When orthorhombic CoNiGeSi (space group Pmm2, no. 25) (+1.2% equibiaxial strain in (010)) is calculated with AM05, the mean atomic volume is 11.8 Å³ per atom.
We ran GGA-PBE on CaCl2-type CaBr2 (-1% strain applied along the [010] axis) and found that its energy relative to the unstrained structure is 0.152 meV atom⁻¹ and its uniaxial stress σ (positive in tension) is -0.143 GPa.
We ran optB88-vdW on monoclinic SnPtS4 (space group C2/m, no. 12) (+3% biaxial strain parallel to (001), zero out-of-plane strain) (remark: doubtful) and found that its harmonic mean of the directional hole effective masses is 0.655 m_e.
We ran GGA-PBE on a sheet of PbO (+1.5% biaxial strain in its plane) and found that its mean nearest-neighbour distance is 2.366 angstrom, its separation of the outermost nuclei along the surface normal is 2.348 angstrom, its shortest Pb nearest-neighbour distance is 2.366 angstrom and its distance from Pb to its farthest first-shell neighbor is 2.366 angstrom.
When monoclinic Ge2SiN4 (space group Cc, no. 9) (+0.75% equibiaxial strain in (001)) is calculated with GGA-PBEsol (remark: doubtful), the energy relative to the unstrained structure is 1.682 meV atom⁻¹.
When hexagonal BaTiSi3O9 (space group P-6c2, no. 188) is calculated with HSEsol, the calculated energy band gap is 4.77 eV.
We ran rev-vdW-DF2 on Mo3SnTe8 (space group Pmm2) (+6.75% shear strain between [100] and [001]) and found that its density of states within about 0.4 eV of the Fermi energy is 0.404 states/eV per atom, its energy relative to the unstrained structure is 12.48 meV atom⁻¹ and its shear stress component is 2.256 GPa.
When tetragonal Ca2TiVO6 (space group P4/mmm, no. 123) (pressurized to 6 GPa) is calculated with r²SCAN, the spin polarization near the Fermi level is 97.54 %.
We ran HSE on monoclinic La2ScLuO6 (space group Pm, no. 6) and found that its calculated direct band gap is 5.281 eV.
When unstrained GaP (F-43m) is measured, the highest zone-centre phonon is 366 cm⁻¹ (300 K, infrared reflectivity). We ran GFN1-xTB (tight binding) on cubic GaP (space group Fm-3m, no. 225) (using the InP cell parameters) (remark: without LO-TO splitting) and found that its highest optical phonon frequency at Γ is 85 1/cm.
When monoclinic InAlO3 (space group C2/m, no. 12) is calculated with GGA-PBEsol (remark: doubtful), the harmonic mean of the directional hole effective masses is 0.800 m_e.
When hexagonal Zr3Al3C5 (space group P63/mmc, no. 194) (+2% strain applied along the [0001] axis) is calculated with SevenNet-l3i5 (machine-learned potential), the energy relative to the unstrained structure is 4.003 meV atom⁻¹ and the uniaxial stress σ (positive in tension) is 5.155 GPa.
We ran SevenNet-0 (machine-learned potential) on orthorhombic IrPtO4 (space group Cmmm, no. 65) and found that its bulk modulus K is 232 GPa.
When a sheet of Hf3S5Te (+3% biaxial strain in its plane) is calculated with HSE06@PBE, the calculated direct band gap is 2.542 eV.
In the lab, Ba3AlAs3 (Cmce) shows a = 19.854 Å (single crystal, 200 K, single-crystal X-ray diffraction, on the paper's own axes). In the lab, unstrained Ba3AlAs3 (orthorhombic, Cmce) shows a density of 4.87 g/cm³ (200 K, from X-ray cell). We ran GGA-PBEsol on orthorhombic Ba3AlAs3 (space group Cmce, no. 64) (+1.5% equibiaxial strain in (001)) and found that its a-axis lattice constant is 20.01 angstrom, its b lattice parameter is 6.918 angstrom, its lattice parameter c is 13.11 angstrom, its calculated density is 4.857 g/cm^3, its mean nearest-neighbour distance is 2.855 angstrom and its shortest Al nearest-neighbour distance is 2.514 angstrom.
We ran LAK on V4CN3 (space group P3m1) (-2.25% uniaxial strain along [11-20]) and found that its density of states within about 0.2 eV of the Fermi energy is 0.581 states/eV per atom.